We ran DFT (LDA) on wurtzite cadmium selenide (space group #186) and found that its V/N is 27.0 Å^3/atom. In experiments on it, the volume is 28.05 Å³/atom (diffraction). We ran DFT-r2SCAN on CsGa7 (space group #166) (-1% uniaxial strain along [0001]) and found that its unit-cell edge length a is 6.644 Å, its c is 28.66 Å, its density is 5.646 g/cc, its average nearest-neighbour interatomic distance is 2.713 Å, its d_min(Cs–first shell) is 3.741 Å and its distance from cesium to the furthest atom in its first coordination sphere is 4.354 Å. Experiment gives unstrained CsGa7 (R-3m) a = 6.62, c = 29.045 Å (diffraction). We ran DFT-PBEsol on V3Ga (vanadium-gallium) (space group #65) and found that its theoretical E_gap is 0.00 eV. Measurements on V3Ga (β, Cr3Si type, Pm-3n) find a band gap of 0 eV (a metal, no gap). When Cu2AlSe2 (space group #139) is calculated with DFT-PBEsol (remark: without LO-TO splitting), the maximum zone-center phonon frequency (no LO-TO splitting) is 207 cm^-1. We ran HSE06@PBE on Mo2S3Se (space group #156) (+1.2% uniaxial strain along [1-100]) and found that its theoretical min. direct gap is 1.885 eV. We ran r2SCAN+rVV10 on Co3GeSi4 (space group #146) and found that its theoretical E_gap is 0.00 eV. We ran DFT-PBEsol on rhombohedral antimony (+2% biaxial strain in the (0001) plane) and found that its energy relative to the unstrained structure is 7.419 meV/atom and its avg. in-plane stress (+ = tension) is 1.949 GPa. We ran DFT-PBE on a two-dimensional crystal of WSeTe and found that its average nearest-neighbour interatomic distance is 2.619 Å, its thickness d from the bottommost to the topmost atom is 3.496 Å, its unit-cell edge length a is 3.437 Å and its W-site bond length averaged over the 6 nearest neighbours is 2.646 Å.